DFT results

r2SCAN with spin–orbit coupling run on Mo2SBr2 (Cmcm) finished: SOC-corrected r2SCAN band gap = 1.21 eV; vs measured: band gap = 1.64 eV (292 K, scanning tunnelling spectroscopy)
r2SCAN+rVV10 run on KYCdBr6 (P-31c) finished: number of electrons in occupied 3p states per K atom = 6.0, band center ε_3p − E_VBM of occupied K states = -11.59 eV, number of electrons in occupied 4d states per Y atom = 1.6, number of electrons in occupied 4d states per Cd atom = 10, band center ε_4d − E_VBM of occupied Cd states = -6.77 eV, number of electrons in occupied 4p states per Br atom = 5.5
DFT (r2SCAN) run on KBe2(BO3)F2 (R-3c) finished: EFG tensor eigenvalue Vzz for K = 2.86 ×10²¹ V/m², η of the EFG at K = 0.00, K NQCC (absolute value) = 4.18 MHz, maximum potassium nuclear quadrupole resonance (NQR) frequency = 2.09 MHz, EFG tensor eigenvalue Vzz for Be = -0.187 ×10²¹ V/m², η of the EFG at Be = 0.00
DFT (r2SCAN) run on AuCrGeS3 (Cmcm) finished: electron DOS mass mde = 1.7 mₑ, effective density of states at the conduction band edge at 300 K = 5.6e+19 per cm³, ΔE to next CB (same spin) = 0.46 eV, hole effective mass mh* = 2.2 mₑ, effective hole mass for density of states calculations = 3.8 mₑ, valence band effective density of states Nv at 300 K = 1.8e+20 per cm³